Computed values

PS3F [Pc, no. 7], (100) plane strained biaxially by +3.6% by r²SCAN+D3(BJ) => directionally averaged hole effective mass (harmonic mean) 1.272 m₀, strain-induced change in total energy 3.212 meV atom⁻¹, average in-plane stress (tensile positive) 0.688 GPa
Ni5Co7 [Pmm2, no. 25] by HSE06 => density of states within about 0.4 eV of the Fermi energy 0.329 states/eV per atom, spin polarization near EF -38.33 %, highest spin moment of any atom 2.073 μ_B
Sc2AgMg [Cmcm] by PET-OMat-S (machine-learned potential) => incompressibility 60 GPa
Co8MoWTi2 [P3m1, no. 156] by optB88-vdW => net magnetic moment μ 0.5 μB per atom
C6H4BCl3N2Se [C2/m, no. 12], P = 3 GPa by r²SCAN+D3(BJ) => computed minimum direct energy gap 1.505 eV
WMoLa2N6 [R3, no. 146], constrained to the Lu2MoWN6 lattice by DD-r²SCANH => computed band gap 1.5 eV
silver tetrathiophosphate (Ag3PS4) [Pmn2_1, no. 31], ε_[010] = -2.4%, uniaxial by PET-OMat-S+D3(BJ) (machine-learned potential) => mean atomic volume 21 Å³/atom [measured: unstrained Ag3PS4 (Pmn21): volume 21.32 Å³/atom (diffraction)]
GaAlZn2Rh8Sc4 [I4/mmm, no. 139] by OFR2 => density of states within about 0.4 eV of the Fermi energy 0.320 states/eV per atom